Simulation summary

LaZnPO (P4/nmm) by r2SCAN => density 5.76 g/cm^3, signed distance to the hull of all other phases (positive above) -112 meV per atom, cohesive energy E_c 5.00 eV atom⁻¹
SrTi2O5 (Cmcm) by TASK => TASK-calculated energy separation between the lowest direct gap and the fundamental gap 0.01 eV
AgBiOSe (P4/nmm) by HSE06 => calculated smallest direct gap 1.37 eV, calculated band gap in the presence of spin-orbit coupling 0.88 eV; vs observed: band gap = 0.95 eV (powder, diffuse reflectance)
CaCu5-type Cu₅La(112̄1) (P6/mmm, hexagonal) by r2SCAN => work function 3.46 eV
IrNiScSi₃(114) (I4/mmm, tetragonal), no spin by r2SCAN => surface energy γ 1.66 J/m2
double perovskite Ca₂NbO₆Sc by HSE06 => calculated band gap 4.91 eV
alpha-Bi₄P₆Se₁₈ by r2SCAN+rVV10 => net magnetization 0.00 μB per atom
BeO₄Y₂ (Pnma, orthorhombic) by HSE06 => largest principal value of the lattice thermal conductivity tensor at 300 K (HSE06, phonon BTE) 5.24 W/(m K)
CNb₂(101) (Pbcn, orthorhombic) by r2SCAN => surface energy γ 3.02 J/m2
GaTe₄Y₅ (I4/m, tetragonal) by r2SCAN+rVV10 => mean atomic volume 28.5 Å³ per atom
Zr2As3Se (P4mm), (111) surface by PBEsol => surface energy γ 0.84 J/m2
CaHfPt₂ (Fm3̄m, cubic) by r2SCAN => logarithmic average phonon frequency ω_log 6.09 meV, clean-limit London penetration depth (r2SCAN) 36 nm, r2SCAN superconducting coherence length in the clean limit 516 nm, Fermi-surface variation of the superconducting energy gap Δ calculated with r2SCAN 61 %, λ_ep⟨(ħω)²⟩ with the r²SCAN functional 44 meV²
Al₂InP₃(011) (Imm2, orthorhombic) by r2SCAN (remark: may be polar) => surface energy γ 1.16 J/m2
Dy2TeSe2 (Immm), (010) surface by r2SCAN+rVV10 => surface energy γ 0.52 J/m2
AsHfV (Pnma, orthorhombic) by r2SCAN => formation energy from the elements -0.89 eV atom⁻¹
Ag₃SnTe₃ (R3̄, rhombohedral) by r2SCAN => bulk elastic modulus 37 GPa